Calculated properties

crystal; space group; method; mean atomic volume [Å3/atom]; experiment
Y5GaS4; Cmcm; PBEsol; 20.9; -
CaPb2O3; Pnma; r²SCAN+rVV10; 18.8; -
RbCuTe; P63/mmc; r²SCAN+rVV10; 30.2; -
Sr2SiAs2TeO12; C2/m; HSE06; 12.6; -
La3ScZrN5; P2/m; r2SCAN; 15.4; -
La7Cu8GaO16; P-1; r²SCANh; 17.3; -
Tm2V2O7 pyrochlore; -; HSE06; 10.9; -
CuInTe2; P41212; r²SCAN+rVV10; 31.4; CuInTe2 (I-42d): volume = 29.33 Å³/atom (diffraction)
Pt4Br7F9; P1; rev-vdW-DF2; 20.0; -
Li4AgGaAs2Se; Cccm; HSE06; 18.6; -
MgSc3Rh4Te4; P-43m; r²SCAN+rVV10; 20.3; -
Tl2WO4; Pnma; r2SCAN; 20.4; -
Ta2VB6; P6/mmm; PBEsol; 8.6; -
Sr4LaBiSe4; I4/m; r2SCAN; 32.4; -
Sc2Ti3CN4; Cmcm; r2SCAN; 10.3; -
MgAl2Si2As2; R-3m; HSE06+D3; 20.1; -